Calculated properties

Crystal & Symmetry & System & Theory & Remark & Result & experimental value \\
\hline
SrMgInZn & R3m & - & DFT (PBEsol) & - & lowest Γ-point phonon frequency excluding acoustic modes (imaginary reported as negative) 79.51 1/cm & - \\
ScCoIr2B2 & Cccm & +2% biaxial strain in the (010) plane, other dimensions held & DFT (PBEsol) & without LO-TO splitting & maximum zone-center phonon frequency (no LO-TO splitting) 759 1/cm & - \\
HfGe2 & Cmcm & -4.5% biaxial strain in the (010) plane & optB88-vdW & - & volume 17.7 A^3/atom & unstrained HfGe2 (Cmcm): volume 18.03 Å³/atom (diffraction) \\
1T-hafnium diselenide & P-3m1 & -0.8% uniaxial strain along [1-100] & HSE06+D3 & without LO-TO splitting & maximum zone-center phonon frequency (no LO-TO splitting) 230 1/cm & - \\
silicon phosphide & P-3m1 & +2% biaxial strain in the (0001) plane, other dimensions held & HSE06+D3(BJ) & - & calculated E_gap 1.04 eV & unstrained SiP (Cmc21): band gap 1.71 eV \\
NiSi & P63/mmc & - & DFT-LDA & - & volume 12.2 A^3/atom & NiSi (Pnma): volume 12.09 Å³/atom (diffraction) \\
GaAlO3 & P21/m & - & HSE06 hybrid DFT & - & calculated E_gap 5.30 eV & GaAlO3 (alloy, R-3c): band gap 6.45 eV (film, XPS energy-loss onset) \\
V3InC2 & P63/mmc & - & DFT (PBEsol) & - & average DOS within approximately ±0.4 eV of the Fermi level 0.623 states/eV per atom; isotropic shear modulus μ (Hill approximation) 134.8 GPa; modulus of elasticity (Hill average) 329.5 GPa; elastic tensor component C11 390.3 GPa; elastic tensor component C12 92.38 GPa; elastic tensor component C13 118.1 GPa & - \\